First-principles data

As measured, unstrained C6F4I2 (P21/c) has a volume of 17.39 Å³/atom (180 K, diffraction). When C$_{6}$F$_{4}$I$_{2}$ (P2$_{1}$/c) (-1% (001) biaxial strain) is calculated with r2SCAN+D3(BJ), the volume is 17.6 Å³ per atom.
We ran DFT-HSE06 on BaSiO3 (R-3m) (-1.5% biaxial strain in the (0001) plane) and found that its volume is 11.4 Å³ per atom.
When GaAl7P2As6 (Pm) (+2% biaxial strain in the (100) plane) is calculated with GFN1-xTB (tight binding), the volume is 22.2 Å³ per atom.
Experiment gives TaSe2 (P63/mmc) at ambient pressure a volume of 21.75 Å³/atom (diffraction). When TaSe$_{2}$ (R3m) (at 6 GPa) is calculated with HSE06+D3(BJ), the volume is 18.9 Å³ per atom.
When KCu$_{4}$S$_{3}$ (P4/mmm) (+1% (001) biaxial strain) is calculated with HSE03, the volume is 17.9 Å³ per atom.
We ran TM on Sc$_{3}$Ru$_{2}$Ga (P4/mmm) (+2% (001) biaxial strain) and found that its volume is 17.3 Å³ per atom.
We ran MACE-MPA-0 (machine-learned potential) on NbPdAg (I4mm) and found that its volume is 17.1 Å³ per atom.
When Ta6AlGa (Amm2) is calculated with DFT-r2SCAN, the volume is 17.3 Å³ per atom.
Experimentally, Cu2O (Pn-3m) has a volume of 12.97 Å³/atom (diffraction). When Cu$_{2}$O (Imma) is calculated with SevenNet-l3i5 (machine-learned potential), the volume is 12.8 Å³ per atom.
Measurements on Ba3Ge4 (Cmmm) at ambient pressure find a volume of 31.12 Å³/atom (diffraction). We ran PET-OMAD-S (machine-learned potential) on Ba3Ge4 (Immm) (at 1.5 GPa) and found that its volume is 28.5 Å³ per atom.
When Sc$_{3}$InS$_{6}$ (Cmc2$_{1}$) is calculated with PET-MAD-S 1.6 (machine-learned potential), the volume is 20.7 Å³ per atom.
When Sc$_{6}$AlGaO$_{2}$ (Fmmm) is calculated with DFT-HSE06, the volume is 17.0 Å³ per atom.
When TlGaSSe (P3m1) (+1.5% uniaxial strain along [1-100]) is calculated with PET-OMat-S+D3(BJ) (machine-learned potential), the volume is 25.6 Å³ per atom.
When Cs$_{2}$PbSi (Cmcm) is calculated with optB88-vdW (remark: doubtful: it relaxed to a cell whose proportions differ from the given one's by over 8%), the volume is 46.7 Å³ per atom.
When HfGeSi$_{2}$O$_{8}$ (P3) is calculated with DFT-r2SCAN, the volume is 18.6 Å³ per atom.
When MnCo$_{2}$Pt$_{9}$ (P4/mmm) is calculated with MACE-MPA-0 (machine-learned potential), the volume is 14.9 Å³ per atom.